Computed values

| Crystal | Space group | Case | Method | Remark | Result | experiment |
|---|---|---|---|---|---|---|
| cubic BTO | - | - | GGA-PBEsol | - | lowest optical-branch frequency at the BZ center (negative for an imaginary mode) -201.5 cm^-1 | - |
| Fe<sub>7</sub>PdB<sub>4</sub> | Amm2, orthorhombic | at a pressure of 2.5 GPa | r²SCAN | - | density of states N(E) averaged over approximately E<sub>F</sub> ± 0.4 eV 0.442 states/eV per atom; DOS spin polarization near E<sub>F</sub> -39.09 %; maximum site-projected spin moment 2.601 μ_B | - |
| AlVO4 | I-4m2 | +1% biaxial strain in the (100) plane | GGA-PBEsol | - | computed band gap E<sub>g</sub> 0.54 eV | - |
| Cs₂RbAsBr₆ | Fm3̄m | biaxially strained by +1% in the (001) plane | r²SCAN | - | reciprocal of the direction-averaged inverse hole effective mass 1.221 m0; strain-induced change in total energy 0.850 meV atom⁻¹; mean biaxial stress (tension positive) 0.388 GPa | - |
| VNbN<sub>2</sub> | P-6m2, hexagonal | - | GGA-PBE | doubtful | density of states N(E) averaged over approximately E<sub>F</sub> ± 0.2 eV 0.149 states/eV per atom | - |
| CaZn<sub>3</sub>O<sub>4</sub> | Fmm2, orthorhombic | ordered, space group I-4 | r²SCAN | - | total-energy difference E − E(ordered I-42m) 0.000 meV atom⁻¹ | - |
| Al3Ga2P3As2 | R3m | - | PET-OMat-S (machine-learned potential) | without LO-TO splitting | highest Γ-point phonon frequency 439 cm^-1 | - |
| MgGeP2 | Pna21 | - | GGA-PBEsol | - | ΔH<sub>f</sub> -0.29 eV atom⁻¹ | - |
| MoCr<sub>2</sub>BiO<sub>8</sub> | C2/m, monoclinic | - | PBE+U | - | magnetic moment 0.42 μB per atom | - |
| LaSc<sub>5</sub>Al<sub>2</sub>O<sub>12</sub> | Cm, monoclinic | - | r²SCAN | - | CBM effective mass 2.90 m0 | - |
| KZnVF<sub>7</sub> | Cmcm, orthorhombic | - | PBE+U | - | a 6.411 Å; b-axis length 10.60 Å; lattice parameter c 7.941 Å | - |
| Au<sub>2</sub>Ag<sub>3</sub>In<sub>3</sub> | Pmm2, orthorhombic | - | MACE-MPA-0 (machine-learned potential) | - | Hill-averaged shear modulus G<sub>H</sub> 8.34 GPa; Hill-averaged Young's modulus 24.01 GPa | - |
| TaNb<sub>2</sub>P<sub>3</sub> | Cm, monoclinic | - | LAK | doubtful: it includes the strain energy of another functional's geometry | ΔH<sub>f</sub> -1.01 eV atom⁻¹ | - |
| Hf<sub>3</sub>VN<sub>4</sub> | Pm-3m, cubic | cell parameters taken from Hf<sub>3</sub>TiN<sub>4</sub> | GGA-PBE | - | DOS spin polarization near E<sub>F</sub> 23.84 % | - |
| Lu<sub>4</sub>OsFe<sub>6</sub>Ge<sub>6</sub> | Im-3m, cubic | - | GGA-PBE | - | a 8.099 Å | - |
| PbZrO3 | Cmcm | - | r²SCAN | - | longest Pb–X distance (X = first-shell neighbor) 2.703 Å | - |
| YInN<sub>2</sub> | P4/mmm, tetragonal | - | PET-OMAD-S (machine-learned potential) | - | Hill-averaged shear modulus G<sub>H</sub> 102.3 GPa; Hill-averaged Young's modulus 253.6 GPa; single-crystal elastic constant C11 312.4 GPa; single-crystal elastic constant C12 79.04 GPa; single-crystal elastic constant C13 95.15 GPa; single-crystal elastic constant C33 294.9 GPa | - |
| gallium(II) telluride | - | sheet, ε<sub>biax</sub> = +1.5% in plane | HSE06@PBE | - | computed direct gap E<sub>g</sub>,dir 2.346 eV | - |
| BaSrRu<sub>2</sub>O<sub>6</sub> | Fm-3m, cubic | - | BLYP | - | density of states N(E) averaged over approximately E<sub>F</sub> ± 0.2 eV 0.495 states/eV per atom; DOS spin polarization near E<sub>F</sub> 2.14 %; maximum site-projected spin moment 1.067 μ_B | - |
| V | Im-3m | - | WC | - | density of states N(E) averaged over approximately E<sub>F</sub> ± 0.2 eV 1.711 states/eV per atom; average electron speed at the Fermi level 4.089 10⁵ m/s; Hill-averaged shear modulus G<sub>H</sub> 33.23 GPa; Hill-averaged Young's modulus 94.40 GPa; single-crystal elastic constant C11 290.0 GPa; single-crystal elastic constant C12 151.5 GPa | shear modulus 46.7 GPa (A2), Young's modulus 127 GPa, C11 232 GPa (bcc), C12 119.08 GPa (cubic, single crystal, 150 K) |
| lutetium oxyselenide | P-3m1, trigonal | - | vdW-DF-cx | - | computed direct gap E<sub>g</sub>,dir 2.307 eV | - |
| CdMn<sub>3</sub>Se<sub>4</sub> | P3m1, trigonal | (0001) biaxial strain, ε<sub>∥</sub> = +2.4%, ε<sub>⊥</sub> = 0 | MACE-MPA-0 (machine-learned potential) | - | strain-induced change in total energy 9.865 meV atom⁻¹; mean biaxial stress (tension positive) 2.310 GPa | - |
| GaAlO<sub>3</sub> | Cm, monoclinic | under biaxial strain of -1% in the (001) plane | SevenNet-0+D3(BJ) (machine-learned potential) | - | volume 9.9 Å^3/atom | - |
| ZrVIrSi<sub>2</sub> | I-4m2, tetragonal | - | GGA-PBEsol | - | ρ 8.380 g/cc; average nearest-neighbour interatomic distance 2.475 Å; a 3.929 Å; lattice parameter c 10.03 Å; mean bond length between the Ir site and its 8 nearest neighbours 2.584 Å | - |
| Pb<sub>4</sub>C<sub>3</sub>Ge | R3m, rhombohedral | - | rev-vdW-DF2 | - | volume 22.1 Å^3/atom | - |
| KAs<sub>4</sub>O<sub>6</sub>I | P6/mmm, hexagonal | - | HSEsol | - | computed band gap E<sub>g</sub> 3.54 eV | - |
| ZrNbO<sub>4</sub> | P4/mmm, tetragonal | - | r²SCAN | - | density of states N(E) averaged over approximately E<sub>F</sub> ± 0.2 eV 0.751 states/eV per atom | - |
| GeBi<sub>4</sub>Te<sub>7</sub> | P-3m1, trigonal | - | MS2 | doubtful: it includes the strain energy of another functional's geometry | ΔH<sub>f</sub> -0.18 eV atom⁻¹ | formation enthalpy -231.7 kJ/mol (powder, 298 K, EMF of concentration cells) |
| Hf<sub>3</sub>ZrTa<sub>2</sub>N<sub>6</sub> | C2, monoclinic | - | PET-OMAD-S (machine-learned potential) | - | lowest optical-branch frequency at the BZ center (negative for an imaginary mode) 116.5 cm^-1 | - |
| Sn<sub>3</sub>Si<sub>2</sub>GeO<sub>12</sub> | P2, monoclinic | at a pressure of 2.5 GPa | r²SCAN | without LO-TO splitting | highest Γ-point phonon frequency 1041 cm^-1 | - |
| CdHgSSe | R3m, rhombohedral | (0001) biaxial strain, ε<sub>∥</sub> = -3%, ε<sub>⊥</sub> = 0 | GGA-PBEsol | - | strain-induced change in total energy 21.36 meV atom⁻¹; mean biaxial stress (tension positive) -4.337 GPa | - |
| HfWMo2N4 | P2/m | +1% biaxial strain in the (100) plane | SevenNet-l3i5 (machine-learned potential) | - | volume 10.7 Å^3/atom | - |